| Formula | Symmetry | System | Method | Remark | Result | experiment |
|---|---|---|---|---|---|---|
| cubic TiWMoNi | F-43m | - | LAK | - | mean density of states in a window of roughly ±0.2 eV centred on EF 1.232 states/eV per atom; average electron speed at the Fermi level 2.744 10⁵ m/s | - |
| cubic V₆GeSi | Pm-3 | - | DFT-PBEsol | - | lattice parameter along the a axis 4.690 angstrom; density 6.542 g/cm^3; mean NN distance 2.368 angstrom | - |
| ScGa3O6 | Cm | +3% biaxial strain in the (001) plane, other dimensions held | TPSS | - | calculated Eg^dir 2.645 eV | - |
| W2Mo2S3Se5 | P3m1 | +0.8% biaxial strain in the (0001) plane | PBE+D3(BJ) | - | lattice parameter along the a axis 3.257 angstrom; c 24.91 angstrom; density 7.623 g/cm^3; mean NN distance 2.475 angstrom; shortest center-to-vertex distance in the W coordination polyhedron 2.421 angstrom; maximum first-shell bond length around tungsten 2.540 angstrom | - |
| monoclinic NbSnS₂Se₂ | P2/m | -2.4% (100) biaxial strain | PBE+D3(BJ) | - | lattice parameter along the a axis 5.880 angstrom; unit-cell edge length b 3.495 angstrom; c 6.378 angstrom; density 5.495 g/cm^3; mean NN distance 2.523 angstrom; shortest center-to-vertex distance in the Sn coordination polyhedron 2.583 angstrom | - |
| tetragonal SnSi₄Ge₅ | I-4 | +2% uniaxial deformation along [100], cell otherwise fixed | GLLB-SC | - | calculated Eg^dir 1.439 eV | - |
| cubic Ba₃GeS₄ | Pm-3m | - | DFT-PBEsol | - | lowest zone-center optical phonon frequency (negative if imaginary) -213.1 cm⁻¹ | - |
| rhombohedral Ge₉Si | R3m | - | HSEsol | - | calculated band gap 0.96 eV | - |
| trigonal Ba₂SbI | P3m1 | same cell size and shape as Pb₂SbI | SCAN | - | calculated band gap 1.09 eV | - |
| MgHgCl₄ | - | atomically thin sheet | DFT-HSE06 | - | calculated band gap 3.71 eV | - |
| orthorhombic GeHfO₄ | Cmmm | uniaxially strained by -0.8% along [001] | DFT-PBE | - | lowest zone-center optical phonon frequency (negative if imaginary) 133.5 cm⁻¹ | - |
| hcp gold | - | - | rSCAN | - | volume 17.6 Å³ per atom | volume = 17.77 Å³/atom (diffraction) |
| Ta2NbVO10 | Pm | +1% biaxial strain in the (100) plane | DFT-r2SCAN | doubtful | me* 3.00 m₀ | - |
| VSSe | - | sheet, -0.5% biaxial strain in its plane | PET-OMat-S (machine-learned potential) | - | E(ε) − E(0) 0.474 meV atom⁻¹; mean in-plane 2D stress (positive = tensile) -0.495 N/m | - |
| CsVOF4 | Pnma | - | PBE+U | - | net magnetic moment μ 0.00 μB per atom | - |
| monoclinic tungsten(IV) sulfide | P2₁/c | - | GFN1-xTB (tight binding) | - | mean density of states in a window of roughly ±0.4 eV centred on EF 0.236 states/eV per atom | - |